CuAgN2C2O2 (space group P-1, no. 2) was studied in rev-vdW-DF2, where its median energy of the optical transitions equals 4.738 eV.

A neutral missing In atom in ZrCu9In2 (space group R-3m, no. 166) (36-atom cell, chemical potentials of the pure elements) was studied in PBEsol, where its formation energy equals 1.67 eV.

Within HSE06, Pb3STeSe (space group C2/m, no. 12) is found to have a calculated band gap of 0.77 eV.

Within PBEsol, neutral S on the Sn site in Pb3SnS4 (space group P-1, no. 2) (32-atom cell, chemical potentials of the pure elements) (remark: doubtful) is found to have a formation energy of 1.81 eV.

Within HSE06, the (100) surface of Ca2Pd2In3 (space group C2/m) (9.5 Å film) is found to have a calculated band gap of 0.00 eV.

A neutral O vacancy (site 2 of 8) in Sr3CaSn4O12 (space group Pm) (40-atom cell) was studied in vdW-DF2 (remark: doubtful), where its calculated widest gap near the Fermi level equals 1.082 eV.

Y2Sc3In2N7 (space group I4mm, no. 107) was studied in r2SCAN, where its lattice constant a equals 3.319 Å and its lattice constant c equals 32.55 Å.

Within PBEsol, a neutral Co-on-Hf antisite in HfCoGe (space group P-62c) (36-atom cell) is found to have a density of states within about 0.4 eV of the Fermi level of 0.544 states/eV per atom, a spin polarisation near the Fermi level of -3.72 %, a net spin moment of the cell of 1.511 μB and a largest spin moment on one atom of 1.316 μB.

The (010) surface of KCNS (space group Pbcm) (9.9 Å film) was studied in revTPSS (remark: doubtful: it includes the strain energy of another functional's geometry), where its surface energy equals 0.14 J/m².

Within rev-vdW-DF2, SnPd7Te8 (space group Cm, no. 8) (dopants far apart) (remark: doubtful: it includes the strain energy of another functional's geometry) is found to have an interaction energy of the pair (negative for attraction) of 0.123 eV.

the (100) BaSF surface (space group C2/m, no. 12) (slab thickness = 11.7 Å) was studied in PBEsol, where its calculated smallest direct gap equals 2.098 eV. Experimentally, bulk BaSF (C2/m) has a band gap of 2.7 eV (optical reflectance).

Within LDA, a Sn-on-Pt substitution in A15 Cr3Pt (substituted fraction x = 1/8) is found to have a density of states within about 0.4 eV of the Fermi level of 1.287 states/eV per atom.

A neutral F interstitial in TlCuSe (space group P4/nmm, no. 129) (24-atom cell, chemical potentials of the pure elements) was studied in r2SCAN+rVV10, where its formation energy equals -3.23 eV.

The (11-20) surface of CsZnInCl6 (space group P312) (6.5 Å film) was studied in r2SCAN+SOC (remark: doubtful: it includes the strain energy of another functional's geometry), where its surface energy equals 0.09 J/m².

Within BLYP, a Ge-on-B substitution in SrB2PtO6 (space group R-3, no. 148) (substituted fraction x = 1/8) is found to have a net spin moment of the cell of 1 μB and a largest spin moment on one atom of 0.568 μB.

Neutral S on the Mg site in MgZn2SSe2 (space group I-4m2, no. 119) (54-atom cell, chemical potentials of the pure elements) was studied in HSE06, where its formation energy equals 4.82 eV.

D019 Fe3Sn (space group P63/mmc) was studied in r2SCAN, where its lattice constant a equals 5.485 Å and its lattice constant c equals 4.348 Å. Experiment gives it a = 5.464, c = 4.353 Å (powder, X-ray diffraction).

Cd substituting for Au in BaMg2Au (space group R3m) (1 in 8) was studied in TM (remark: doubtful: it includes the strain energy of another functional's geometry), where its substitution energy equals 0.99 eV.

Within PBEsol, KLiZnTe2 (space group C2/m, no. 12) is found to have an electron effective mass of 0.18 electron masses.

the (10-10) HfZr2C3 surface (space group P-3m1, no. 164) (slab thickness = 8.5 Å) was studied in WC (remark: doubtful: it includes the strain energy of another functional's geometry), where its surface energy equals 4.03 J/m².

Si substituting for Ga (next to 12 Ga) in HfGa7 (space group Fm-3m) (1 in 28) was studied in PBEsol, where its substitution energy equals 0.65 eV.

Within PBEsol, a neutral N interstitial in Ti5Si (space group R32, no. 155) (supercell of 24 atoms) is found to have a density of states within about 0.4 eV of the Fermi level of 1.006 states/eV per atom.

Within HSE06, a neutral missing Zr atom in Zr4NiCu (space group P4/mcc, no. 124) (24-atom cell, chemical potentials of the pure elements) (remark: doubtful: it includes the strain energy of another functional's geometry) is found to have a formation energy of 2.20 eV.

Within HSE06, Rb6Na2Au4Bi3Sb (space group Cm, no. 8) is found to have a volume of 36.8 Å³ per atom.

Within vdW-DF2, P substituting for Se (next to 3 Sn) in a sheet of Sn3TeSe8 (1 in 24) is found to have a calculated widest gap near the Fermi level of 0.412 eV and a calculated gap between filled and empty levels of 0.000 eV.

Sn substituting for Bi in YBiO3 (space group C2/c) (1 in 8) was studied in PBEsol, where its net spin moment of the cell equals 1 μB and its largest spin moment on one atom equals 0.142 μB.

A two-dimensional crystal of TiBi (space group P4/nmm, no. 129) (1L) was studied in LDA (remark: doubtful), where its work function equals 4.56 eV.

Within HSE06, a Zn-on-In substitution in In2SnTe (space group I-42d, no. 122) (substituted fraction x = 1/16) is found to have a calculated widest gap near the Fermi level of 0.223 eV and a calculated gap between filled and empty levels of 0.000 eV.

Ti3CoS6 (space group R-3, no. 148) was studied in PBEsol+DMFT, where its largest lasting moment of a d shell in the paramagnet equals 0.942 μB and its largest instantaneous moment of a d shell equals 1.602 μB.

CdHg3STe3 (space group Amm2) was studied in PBEsol, where its shear modulus (Hill average) equals 13.68 GPa, its Young's modulus (Hill average) equals 37.24 GPa, its Poisson's ratio (Hill average) equals 0.361, its longitudinal speed of sound in a polycrystal equals 2.935 km/s, its transverse speed of sound in a polycrystal equals 1.368 km/s and its elastic Debye temperature equals 144.3 K.

A Sn-on-Pd substitution (site 2 of 2) in TiAl3-type TaPd3 (substituted fraction x = 1/27) was studied in r2SCAN+D3(BJ)+SOC (remark: doubtful: it includes the strain energy of another functional's geometry), where its substitution energy equals 1.22 eV.

Within r2SCAN, Hf5ZrSn2Ge (space group Amm2, no. 38) is found to have a density of 11.25 g/cm³, a mean distance to the nearest neighbour of 2.837 Å, a lattice constant a of 3.807 Å, a lattice constant b of 13.16 Å, a lattice constant c of 7.619 Å and a mean distance from Hf to its 11 nearest neighbours of 3.128 Å.